Simulation summary

3R-MoS2 in R3m; SevenNet-l3i5+D3(BJ) (machine-learned potential) (remark: without LO-TO splitting); maximum zone-center phonon frequency (no LO-TO splitting): 460 cm^-1 [measured: MoS2 (P63/mmc): highest zone-centre phonon 470 cm⁻¹ (300 K, infrared reflectivity)]
AlBAsSb in R3m; PET-OMat-S (machine-learned potential) (remark: without LO-TO splitting); maximum zone-center phonon frequency (no LO-TO splitting): 670 cm^-1
Cd$_{4}$N$_{6}$ICl in C2; PET-OMat-S (machine-learned potential) (remark: doubtful: it relaxed to a cell whose proportions differ from the given one's by over 8%; without LO-TO splitting); maximum zone-center phonon frequency (no LO-TO splitting): 962 cm^-1
MoSSe, two-dimensional (2D) nanosheet, strained +0.5% along both in-plane axes; PBE (remark: without LO-TO splitting); maximum zone-center phonon frequency (no LO-TO splitting): 427 cm^-1
Au2ScGaS4 in P-3m1; r²SCAN+D3(BJ) (remark: without LO-TO splitting); maximum zone-center phonon frequency (no LO-TO splitting): 442 cm^-1
TiP-type zirconium monoarsenide; PBEsol (remark: without LO-TO splitting); maximum zone-center phonon frequency (no LO-TO splitting): 270 cm^-1
TiSnPb$_{2}$O$_{6}$ in P4/mmm; r²SCAN+rVV10 (remark: without LO-TO splitting); maximum zone-center phonon frequency (no LO-TO splitting): 765 cm^-1
LaBa$_{2}$AsO$_{6}$ in Fm$\bar{3}$m; PBEsol (remark: without LO-TO splitting); maximum zone-center phonon frequency (no LO-TO splitting): 724 cm^-1
NaAsF$_{4}$ in Cmmm; PET-MAD-S 1.6 (machine-learned potential) (remark: without LO-TO splitting); maximum zone-center phonon frequency (no LO-TO splitting): 460 cm^-1
B$_{3}$Al$_{2}$Sb$_{5}$ in C2; PBE (remark: without LO-TO splitting); maximum zone-center phonon frequency (no LO-TO splitting): 535 cm^-1
AuSrAs in P6$_{3}$/mmc, (10$\bar{1}$0) biaxial strain, ε = -1.5%; PBE (remark: without LO-TO splitting); maximum zone-center phonon frequency (no LO-TO splitting): 159 cm^-1
V5CN4 in I4/m; GFN1-xTB (tight binding) (remark: without LO-TO splitting); maximum zone-center phonon frequency (no LO-TO splitting): 526 cm^-1
InGa3Te4 in P3m1; r²SCAN+D3(BJ) (remark: without LO-TO splitting); maximum zone-center phonon frequency (no LO-TO splitting): 284 cm^-1
TiCd$_{2}$O$_{4}$ in Pbam, using the Cd$_{2}$SnO$_{4}$ cell parameters; PBE (remark: without LO-TO splitting); maximum zone-center phonon frequency (no LO-TO splitting): 599 cm^-1
SiGe in P3m1, +2% biaxial strain in the (10-10) plane; PBEsol (remark: without LO-TO splitting); maximum zone-center phonon frequency (no LO-TO splitting): 467 cm^-1 [measured: Si0.5Ge0.5 (diamond-type random alloy, Fd-3m): highest zone-centre phonon 490 cm⁻¹ (film, 300 K, Raman scattering)]
Al$_{4}$Cu in Ccce; LDA (remark: without LO-TO splitting); maximum zone-center phonon frequency (no LO-TO splitting): 344 cm^-1